Task: estimate the r²SCAN result for monoclinic SrSn$_{2}$Br$_{5}$Cl (space group Cm) (using the SrPb$_{2}$Br$_{5}$Cl cell parameters).
Answer: wavenumber of the lowest-lying optical phonon at the Brillouin zone centre (negative if imaginary) -49.47 1/cm, mean high-frequency relative permittivity 4.028 and long-wavelength index of refraction (isotropic average) 2.007

Q: What does HSE give for V2W (space group I4/mmm)?
A: The electronic DOS in a window of about ±0.2 eV centered on the Fermi energy is 0.926 states/eV per atom and the mean Fermi velocity ⟨v$_{F}$⟩ is 5.264 10⁵ m/s.

Q: What does M06-HF give for orthorhombic Zn$_{6}$S$_{5}$Se (space group C222)?
A: The computed minimum direct band gap is 8.213 eV.

Task: estimate the PET-OMAD-S (machine-learned potential) result for tetragonal yttrium indium scandium telluride YInSc$_{2}$Te$_{2}$ (space group P4mm).
Answer: maximum zone-centre vibrational frequency of the computational cell 269.2 1/cm

Task: estimate the HSE result for tetragonal strontium cadmium silicide SrCd$_{2}$Si$_{2}$ (space group I4/mmm).
Answer: computed E$_{gap}$ 0.00 eV

Task: estimate the BEEF-vdW result for hexagonal titanium molybdenum selenide TiMoSe$_{4}$ (space group P$\bar{6}$m2) (remark: without LO-TO splitting).
Answer: highest-frequency Γ mode without LO–TO splitting 325 1/cm

Q: What does HSE give for rhombohedral CdSnAsSb (space group R3m)?
A: The K$_{0}$ is 44 GPa.

Q: What does r²SCAN give for monoclinic silver cadmium aluminum selenide AgCdAlSe$_{3}$ (space group Cm)?
A: The average nearest-neighbor distance at the 4-coordinate Al site is 2.421 angstrom.

Task: estimate the HLE17 result for monoclinic cesium strontium cadmium sulfide Cs$_{2}$SrCd$_{2}$S$_{4}$ (space group C2/m) (remark: doubtful).
Answer: orientationally averaged effective hole mass (harmonic average) 1.555 m₀

Task: estimate the r²SCAN result for monoclinic Tl$_{2}$Ga$_{3}$P$_{3}$S$_{3}$ (space group Pm) (remark: without LO-TO splitting).
Answer: highest-frequency Γ mode without LO–TO splitting 393 1/cm

Q: What does SCAN give for Sr2ZnCuAs2 (space group P-6m2)?
A: The computed E$_{gap}$ is 0.00 eV.

Q: What does HSE give for monoclinic EuSrSb$_{2}$As$_{2}$ (space group Pm) (remark: doubtful: it includes the strain energy of another functional's geometry)?
A: The ΔE$_{f}$ is -0.79 eV per atom.

Task: estimate the HISS result for cubic barium zirconium tin oxide Ba$_{2}$ZrSnO$_{6}$ (space group Fm$\bar{3}$m).
Answer: computed E$_{gap}$ 6.88 eV
Experiment gives BaZr0.5Sn0.5O3 (alloy, Pm-3m) a band gap of 4.2 eV (UV-vis diffuse reflectance at room temperature).

Q: What does r²SCAN give for tetragonal Ta-Nb-W-Mo compound TaNbW$_{4}$Mo$_{2}$ (space group P$\bar{4}$m2)?
A: The electrical resistivity at 300 K is 5.5 μΩ cm.

Task: estimate the GGA-PBEsol result for trigonal yttrium gold copper germanide Y$_{2}$AuCuGe$_{2}$ (space group P3m1).
Answer: Poisson's ratio ν$_{H}$ in the Hill approximation 0.263, aggregate compressional wave velocity V$_{P}$ 4.615 km/s, polycrystalline transverse sound velocity 2.616 km/s and Debye characteristic temperature from elastic data 322.8 K

Task: estimate the HISS result for orthorhombic Gd-Co-Ir-Pt compound Gd$_{2}$CoIr$_{5}$Pt$_{4}$ (space group Immm) (remark: doubtful: the cell isn't fully relaxed).
Answer: V/N 17.3 A^3/atom

Q: What does HSE give for trigonal magnesium antimonide Mg$_{3}$Sb$_{2}$ (space group P$\bar{3}$m1) (uniaxially strained by +0.5% along [0001])?
A: The computed E$_{gap}$ is 0.58 eV.
Experiment gives unstrained Mg3Sb2 (hexagonal, P-3m1) a band gap of 0.82 eV.

Task: estimate the r²SCAN result for Ga2Si2S3O3 (space group P1).
Answer: orientationally averaged effective hole mass (harmonic average) 1.528 m₀

Q: What does HSE give for tetragonal La-Y-Ga compound LaYGa$_{2}$ (space group P4/mmm)?
A: The electronic DOS in a window of about ±0.2 eV centered on the Fermi energy is 0.380 states/eV per atom, the mean Fermi velocity ⟨v$_{F}$⟩ is 5.778 10⁵ m/s, the G$_{VRH}$ is 35.97 GPa, the polycrystalline Young's modulus (Hill) is 90.31 GPa, the elastic stiffness constant C$_{11}$ is 86.33 GPa and the elastic stiffness constant C$_{12}$ is 50.32 GPa.

Task: estimate the r²SCAN result for tetragonal NaPtPS$_{4}$ (space group I4/mcm) (0.5 GPa).
Answer: total (electronic + ionic) dielectric constant 7.4

Task: estimate the HSE result for KLa2NbO6 (space group C2/m) (remark: without LO-TO splitting).
Answer: highest-frequency Γ mode without LO–TO splitting 812 1/cm

Task: estimate the AM05 result for tetragonal magnesium zinc telluride MgZnTe$_{2}$ (space group P$\bar{4}$m2) ((100)-plane biaxial strain: +0.5%).
Answer: V/N 31.8 A^3/atom

Task: estimate the r²SCAN result for rhombohedral Ga$_{7}$N$_{3}$Sb$_{4}$ (space group R3).
Answer: ΔE$_{f}$ -0.06 eV per atom

Q: What does HSE give for chalcopyrite CdSiAs$_{2}$ ((100)-plane biaxial strain: -1%)?
A: The computed minimum direct band gap is 1.480 eV, the E$_{strain}$ is 1.558 meV atom⁻¹ and the average in-plane stress (σ$_{xx}$ + σ$_{yy}$)/2 (tensile > 0) is -1.051 GPa.
Measurements on unstrained CdSiAs2 (chalcopyrite, I-42d) find a band gap of 1.55 eV (298 K, direct).